First-principles data

At the MACE-MPA-0 (machine-learned potential) level, Ba2OsO6 (P-3m1) shows a formation enthalpy of -2.06 eV atom⁻¹.
According to r²SCAN+D3(BJ), ordered GaAlTe2.5Se0.5 (Cm) has a formation enthalpy of -0.48 eV atom⁻¹.
According to r²SCAN+D3(BJ), magnesium titanate (Cmc21) has a formation enthalpy of -3.19 eV atom⁻¹. When MgTiO3 (R-3) is measured, the formation enthalpy is -1570 kJ/mol (298 K, Kubaschewski's thermochemical tables).
According to PBEsol, NiCu3Ga2 (P-3m1) has a formation enthalpy of 0.03 eV atom⁻¹.
At the RPA@r²SCAN level, chromium diboride (P63/mmc) shows a formation enthalpy of -0.38 eV atom⁻¹. Experiment gives CrB2 (C32, hexagonal, P6/mmm) a formation enthalpy of -31 kcal/mol.
At the HSE06 level, Ba2Ta2O7 (Imma) shows a formation enthalpy of -3.08 eV atom⁻¹.
At the r2SCAN level, ordered Mg0.5Zn0.5S0.5Se0.25Te0.25 (Pm) shows a formation enthalpy of -1.13 eV atom⁻¹.
According to r²SCAN+SOC, La3CuN3 (P4/mmm) has a formation enthalpy of -1.29 eV atom⁻¹.
At the OFR2 level, Sr2CaTe3 (P-3m1) shows a formation enthalpy of -1.84 eV atom⁻¹.
According to HSE06, BaAu2As2 (P21/m) has a formation enthalpy of -0.59 eV atom⁻¹.
According to PBEsol, CuIn4AlS8 (P-42m) has a formation enthalpy of -0.63 eV atom⁻¹.
According to PBEsol, Fe3Si4 (I4/mmm) has a formation enthalpy of -0.47 eV atom⁻¹.
At the r²SCAN+rVV10 level, Ca3Tl3SeS2Cl3 (Cm) shows a formation enthalpy of -1.83 eV atom⁻¹.
According to WC, Hf3CN2 (I4/mmm) (remark: doubtful: it includes the strain energy of another functional's geometry) has a formation enthalpy of -1.63 eV atom⁻¹.
According to r2SCAN, AgAuAl2S4 (I-4) has a formation enthalpy of -0.83 eV atom⁻¹.
According to PBEsol, SrCa2Zn (P4mm) has a formation enthalpy of -0.08 eV atom⁻¹.